Task: estimate the LAK result for Ge8SSe7 in Pm (remark: doubtful: it includes the strain energy of another functional's geometry).
Answer: enthalpy of formation -0.1 eV atom⁻¹

Q: What does SevenNet-l3i5+D3(BJ) (machine-learned potential) give for TiO<sub>2</sub>-II in Pbcn, #60 (uniaxial [001] strain of -1%)?
A: The softest optical mode frequency at q = 0 (negative if unstable) is 131.4 cm-1.

In experiments on HfO2 (phase not stated), the band gap is 6.0 eV (gate dielectric).
Q: What does DFT-PBE give for polar orthorhombic HfO<sub>2</sub> in Pca2<sub>1</sub>, #29?
A: The calculated bandgap is 4.4 eV.

Task: estimate the PBE+D3 result for InAlO<sub>3</sub> in Cc, #9 (uniaxial [010] strain of -1.5%).
Answer: average electron effective mass 0.39 m₀

Q: What does HSE06@PBE give for ordered Mg<sub>0.5</sub>Cd<sub>0.5</sub>Se<sub>0.75</sub>Te<sub>0.25</sub> in Pmm2, #25?
A: The calculated smallest direct gap is 1.739 eV.

Q: What does LAK give for ordered Sc<sub>0.75</sub>In<sub>0.25</sub>N in R-3m, #166 (-3% biaxial (0001) strain at constant perpendicular cell length)?
A: The hole eff. mass (directional harmonic avg.) is 0.413 m₀.

Q: What does PBE+D3(BJ) give for SrSnO<sub>3</sub> in Imma, #74 ((001) plane strained biaxially by +0.75%)?
A: The energy difference ΔE with respect to the unstrained lattice is 1.184 meV/atom and the average of the two in-plane principal stresses (tension taken as positive) is 1.805 GPa.

Task: estimate the DFT-PBE result for Sc5Al3N8 in Pm (-2.4% biaxial strain in the (001) plane, other dimensions held).
Answer: calculated smallest direct gap 0.370 eV

Q: What does r2SCAN+rVV10 give for V3S4 in C2/m (no spin)?
A: The DOS near E<sub>F</sub> (about ±0.4 eV) is 0.783 states/eV per atom.

Task: estimate the DFT-PBEsol result for Rb<sub>2</sub>PtH<sub>6</sub> in Fm-3m, #225 (in the Cs<sub>2</sub>PtH<sub>6</sub> lattice).
Answer: softest optical mode frequency at q = 0 (negative if unstable) 57.63 cm-1, average ε<sub>∞</sub> 2.611, polarization-averaged long-wavelength refractive index 1.616 and birefringence (n<sub>e</sub> − n<sub>o</sub>) 0.000

Q: What does DFT-PBEsol give for ordered PbZr<sub>0.5</sub>Ti<sub>0.5</sub>O<sub>3</sub> in Pmm2, #25 (remark: doubtful)?
A: The average electron effective mass is 0.99 m₀.

Q: What does r2SCAN+D3(BJ) give for Ta<sub>2</sub>MoReS<sub>8</sub> in Cm, #8 ((100) plane strained biaxially by -1.2%)?
A: The calculated bandgap is 0.0 eV.

Task: estimate the DFT (LDA) result for SnSiNSb in P3m1 (at 6 GPa).
Answer: V/N 21 Å^3/atom

Task: estimate the DFT-PBEsol result for ordered Hf<sub>0.5</sub>Ti<sub>0.5</sub>NbSi<sub>2</sub> in Pm, #6 ((100) plane strained biaxially by -1.5%).
Answer: DOS near E<sub>F</sub> (about ±0.2 eV) 0.467 states/eV per atom, energy difference ΔE with respect to the unstrained lattice 8.199 meV/atom and average of the two in-plane principal stresses (tension taken as positive) -5.587 GPa

Q: What does PBE+U give for MnZn2O3 in Immm?
A: The lattice parameter along the a axis is 3.095 Å, the unit-cell edge length b is 4.418 Å and the length of lattice vector c is 9.303 Å.

Task: estimate the DFT (LDA) result for zinc blende AlSb (+3% biaxial (001) strain at constant perpendicular cell length).
Answer: energy difference ΔE with respect to the unstrained lattice 18.41 meV/atom and average of the two in-plane principal stresses (tension taken as positive) 3.293 GPa

Q: What does DFT-PBEsol give for Li<sub>2</sub>CuTeS<sub>3</sub>I in Cm, #8 ((010) plane strained biaxially by -1%)?
A: The average electron effective mass is 0.35 m₀.

Task: estimate the DFT (r2SCAN) result for BaCdBiF in P4/nmm, #129.
Answer: V/N 27 Å^3/atom

Task: estimate the DFT-PBEsol result for In<sub>3</sub>PAs<sub>2</sub> in I-4m2, #119.
Answer: enthalpy of formation -0.2 eV atom⁻¹

Q: What does DFT-PBE give for HfZrNi2Sn2 in R3m (+2% uniaxial strain along [0001], other dimensions held)?
A: The hole eff. mass (directional harmonic avg.) is 0.585 m₀, the energy difference ΔE with respect to the unstrained lattice is 5.227 meV/atom and the axial stress under uniaxial loading (tensile positive) is 4.168 GPa.

Q: What does WC give for VSnS<sub>2</sub>Se<sub>2</sub> in P-3m1, #164 (in the VPtS<sub>2</sub>Se<sub>2</sub> lattice)?
A: The DOS near E<sub>F</sub> (about ±0.2 eV) is 0.515 states/eV per atom, the spin polarisation near the Fermi level is 73.46 % and the largest atomic spin magnetic moment is 1.444 μ_B.

Q: What does DFT-PBE give for HfNbO4 in I41/a?
A: The ρ<sub>calc</sub> is 8.233 g/cm³, the mean nearest-neighbor separation is 2.004 Å, the lattice parameter along the a axis is 5.091 Å, the length of lattice vector c is 10.44 Å and the minimum Nb–neighbor distance d<sub>min</sub> is 1.978 Å.

Q: What does CHGNet 0.3.0 (machine-learned potential) give for β-tridymite SiO<sub>2</sub> in P6<sub>3</sub>/mmc, #194 ((0001) plane strained biaxially by +1%)?
A: The energy difference ΔE with respect to the unstrained lattice is 2.625 meV/atom and the average of the two in-plane principal stresses (tension taken as positive) is 2.427 GPa.

Task: estimate the PBE+D3(BJ) result for ordered Hf<sub>0.5</sub>Zr<sub>0.5</sub>S<sub>2</sub> in P-3m1, #164 (uniaxial [1-100] strain of -4.5%, laterally clamped).
Answer: mean nearest-neighbor separation 2.510 Å, shortest Zr–neighbor distance in the first coordination shell 2.518 Å and largest Zr–ligand distance in the first coordination shell 2.545 Å

Q: What does vdW-DF give for Hf2ZrVO8 in Cmmm (-2.4% biaxial strain in the (001) plane)?
A: The V/N is 12 Å^3/atom.

As measured, unstrained InAs (F-43m) has a highest zone-centre phonon of 215 cm⁻¹ (polycrystal, far-infrared reflectivity).
Q: What does GFN1-xTB (tight binding) give for zinc-blende InAs in F-43m (-0.8% biaxial strain in the (001) plane) (remark: without LO-TO splitting)?
A: The highest optical phonon frequency at Γ is 231 cm-1.

When unstrained GaAs (F-43m) is measured, the highest zone-centre phonon is 269.1 cm⁻¹ (polycrystal, 295 K, micro-Raman).
Task: estimate the DFT-PBEsol result for zinc blende GaAs in F-43m, #216 (+2.25% [110]/[001] shear strain) (remark: without LO-TO splitting).
Answer: highest optical phonon frequency at Γ 270 cm-1

In experiments on unstrained InGaO3 (β-Ga2O3 type, C2/m), the band gap is 3.3 eV (approximate).
Task: estimate the DFT-PBE result for InGaO<sub>3</sub> in Cm, #8 (uniaxial [001] strain of +1.6%, laterally clamped).
Answer: calculated bandgap 1.1 eV

Measurements on ZnS (hexagonal, P63mc) find a density of 3980 kg/m³ (298 K).
Q: What does DFT (r2SCAN) give for 36R-ZnS?
A: The lattice parameter along the a axis is 3.808 Å, the length of lattice vector c is 112.0 Å, the ρ<sub>calc</sub> is 4.142 g/cm³, the mean nearest-neighbor separation is 2.332 Å and the minimum Zn–neighbor distance d<sub>min</sub> is 2.330 Å.

Q: What does DFT-PBE give for ordered Hf<sub>0.2</sub>Zr<sub>0.8</sub>N in R-3m, #166 ((0001) plane strained biaxially by -2%)?
A: The strain component in the direction normal to (0001) is 1.712 %.

Q: What does MACE-MPA-0 (machine-learned potential) give for LaScCO in R3m, #160?
A: The B<sub>0</sub> is 112 GPa.

Q: What does SevenNet-l3i5 (machine-learned potential) give for LaN in Fm-3m, #225 (in the InN lattice)?
A: The second-order elastic constant C<sub>11</sub> is 666.1 GPa, the second-order elastic constant C<sub>12</sub> is 244.2 GPa and the second-order elastic constant C<sub>44</sub> is -25.42 GPa.